cubic GaP: theory against experiment

Band gap: calculated: PBEsol-1/2, on the r2SCAN structure 2.66 eV; PBEsol 1.46 eV; LDA 1.43 eV; PBE0 2.98 eV; GW (G0W0@PBE) 2.11 eV; GW (G0W0@r2SCAN) 2.42 eV; r2SCAN+D3(BJ)-ATM 1.83 eV; GW (G0W0@LDA) 2.27 eV; RPBE+SOC 1.47 eV; DD-r2SCANH with spin-orbit coupling 2.33 eV; G0W0@r2SCAN, plus r2SCAN's shift by spin-orbit coupling, on the r2SCAN structure 2.39 eV; vdW-DF-cx 1.53 eV; GW (G0W0@PBEsol) 2.06 eV; r2SCAN 1.86 eV | experiment: 2.26 eV (cubic, 300 K)
Electron mobility at 300 K: calculated: AMSET in r2SCAN 364 cm²/(V s); PBEsol on HSE06 bands + spin-orbit coupling 278.7 cm²/(V s) | experiment: 200 cm²/(V s) (zincblende, 300 K, donor density about 1e15 cm-3); 150 cm²/(V s) (zincblende, 300 K); 160 cm²/(V s) (zincblende, 300 K, donor density about 1e17 cm-3)
Bulk modulus: calculated: HSE06 87.2 GPa; PBE 76.57 GPa; PET-OMat-S+D3(BJ) (machine-learned potential) 82.07 GPa; PBE+D3(BJ) 86.03 GPa; rSCAN 91.84 GPa; revPBE 72.6 GPa; PBEsol, Reuss's bound at 300 K, on the crystal relaxed again in that 82.9 GPa; PET-MAD-S 1.6+D3(BJ) (machine-learned potential) 80.94 GPa; LDA 89.96 GPa; r2SCAN 88 GPa; PBE0 88.6 GPa; PET-OMAD, Reuss's bound at 300 K, on a structure that the potential relaxed and DFT didn't 76.8 GPa; PBEsol 84.9 GPa; OFR2 89.9 GPa | experiment: 89.3 GPa; 88.7 GPa (zincblende); 87.5 GPa (zinc blende, single crystal, single-crystal XRD in diamond anvil cell)